Computed values

Q: What does r2SCAN meta-GGA give for orthorhombic GaFe2MnHf2 (Cmcm, no. 63)?
A: The net magnetization is 0.0 Bohr magnetons per atom.

Task: estimate the r2SCAN meta-GGA result for tetragonal TiYGe (I4/mmm, no. 139).
Answer: average volume per atom 21 Å^3/atom
When TiYGe (I4/mmm) is measured, the volume is 20.85 Å³/atom (diffraction).

Task: estimate the r2SCAN+U+rVV10 result for orthorhombic CrCoCl4 (P21212, no. 18).
Answer: largest atom-resolved magnetic moment 3.43 Bohr magnetons, magnetic polarization J 0.00 T and energy advantage of parallel spin alignment over the best alternative arrangement -34 meV per magnetic atom

Q: What does PET-MAD, harmonic (on a structure that the potential relaxed and DFT didn't) give for NbNi5Te2 (I4/mmm) (element: Ni)?
A: The MLIP-predicted lowest ω_opt(Γ) (< 0 if imaginary) is 71 cm-1, the highest zone-centre mode wavenumber from an ML force field neglecting LO/TO splitting is 265 cm-1, the lowest phonon frequency at cell-doubling wavevectors from a machine-learning potential (negative if imaginary) is 23 cm-1, the imaginary soft-mode frequency from an ML potential (most negative value, 0 if none) is 0 cm-1, the phonon ω_max (MLIP) is 284 cm-1 and the MLIP-predicted mean phonon wavenumber is 174 cm-1.